Crystal & Symmetry & Case & Method & Remark & Computed lowest direct band-gap energy E$_{dir}$ [eV] & experimental value \\
\hline
rutile GeO$_{2}$ & P4$_{2}$/mnm & shear strain of +4.5% between the [100] and [001] directions & GW (G0W0@PBEsol) & - & 3.664 & unstrained GeO2 (rutile, P42/mnm): optical gap = 5.35 eV (direct-allowed transition) \\
alpha-AlF$_{3}$ & - & - & GW (G0W0@PBE) & - & 12.10 & band gap = 11.0 eV (approximate value) \\
ordered In$_{0.25}$Al$_{0.75}$P$_{0.5}$As$_{0.5}$ & Pmm2 & - & mBJ & - & 2.058 & - \\
CaPbTi2O5S & Amm2 & at 10 GPa & hybrid DFT (HSE06) & - & 2.755 & - \\
La2Cl3I3 & Amm2 & -1.5% uniaxial strain along [100] & HSEsol & - & 2.672 & - \\
Ag3SCl & R3 & - & DFT (r2SCAN) & - & 1.249 & - \\
Pb$_{5}$HgS$_{6}$ & P$\bar{6}$m2 & - & HSE06@PBE & - & 1.820 & - \\
Cd4S2SeTe & Cm & +3% uniaxial strain along [010] & DFT-PBEsol & - & 0.500 & - \\
Sb$_{2}$SeTe$_{2}$ & - & sheet & HSE06@PBE & - & 1.194 & - \\
BaPbAsBr & Pmm2 & with the lattice vectors of BaPbAsI & DFT-PBEsol & - & 1.014 & - \\
thortveitite-type In$_{2}$Si$_{2}$O$_{7}$ & - & ε$_{biax}$ = -2% in the (001) plane & DFT-PBEsol & - & 2.989 & - \\
NaBiSe$_{2}$ & R$\bar{3}$m & - & HSE06@PBE & - & 1.811 & - \\
ScAlP2 & P3m1 & at 4 GPa & DFT-PBEsol & - & 1.718 & - \\
ordered MoSe$_{1.5}$Te$_{0.5}$ & P3m1 & - & DFT (LDA) & - & 1.108 & MoSe1.5Te0.5 (alloy, P63/mmc): optical gap = 1.42 eV (1 layer, photoluminescence peak) \\
Sr$_{2}$TiSnO$_{6}$ & P4/mmm & - & DFT (LDA) & - & 3.086 & - \\
PbSnNF & - & sheet, -2.4% in-plane biaxial strain & DFT-PBE & - & 0.484 & - \\
orthorhombic ZnGeN$_{2}$ & Pna2$_{1}$ & shear strain of +4.5% between the [001] and [010] directions & HSE06@PBE & - & 3.197 & unstrained ZnGeN2 (Pna21): band gap = 3.3 eV (approximate value) \\
LaScO3 & P3m1 & at 3 GPa & GW (G0W0@PBE) & doubtful: the step to a band edge, which was taken from another method's bands, may not hold here & 5.712 & LaScO3 (Pnma) at ambient pressure: band gap = 6.0 eV (onset of optical conductivity) \\
fluorite-type MgF$_{2}$ & - & - & GW (G0W0@PBE) & - & 10.80 & MgF2 (P42/mnm): band gap = 12.4 eV (reflectance) \\
wurtzite SiC & - & ε$_{biax}$ = -1% in the (0001) plane & GW (G0W0@PBE) & - & 5.129 & unstrained SiC (3C, F-43m): smallest direct gap = 6.0 eV (298 K) \\
LaLuAl$_{2}$O$_{6}$ & R32 & - & PBE0 & - & 7.596 & - \\
AgBiNb$_{2}$O$_{7}$ & I$\bar{4}$m2 & external pressure of 2.5 GPa & DFT (LDA) & - & 0.579 & - \\
MgZn$_{2}$O$_{3}$ & P3m1 & ε$_{biax}$ = +1.5% in the (0001) plane & DFT (r2SCAN) & - & 1.663 & MgZn2O3 (alloy, P63mc): band gap = 3.99 eV (film, optical transmission) \\
ordered Ga$_{2}$Sb$_{0.5}$P$_{1.5}$As & Cm & - & PBEsol+D3(BJ) & - & 0.550 & - \\
ordered InSe$_{0.5}$S$_{0.5}$ & R3m & - & PBE+D3 & - & 0.508 & - \\
cubic perovskite PbTiO$_{3}$ & - & relaxed from Pm-3m & mBJ & - & 2.151 & - \\
MgInAlO$_{4}$ & R3m & +1% strain applied along the [1$\bar{1}$00] axis & hybrid DFT (HSE06) & - & 4.475 & - \\
SnGeSi$_{4}$ & Imm2 & - & DFT-PBEsol & - & 0.217 & - \\
CaZnTi2O6 & P4/mmm & - & hybrid DFT (HSE06) & - & 2.724 & - \\
Pb2TiSnO6 & I4mm & -1% uniaxial strain along [100] & DFT-PBEsol & - & 2.589 & - \\
MgSc$_{2}$PbO$_{6}$ & P$\bar{6}$m2 & - & HSEsol & - & 1.916 & - \\
BaSnCO & P3m1 & - & DFT (LDA) & doubtful: the gap is so narrow that the bands may be crossed or inverted & 0.552 & - \\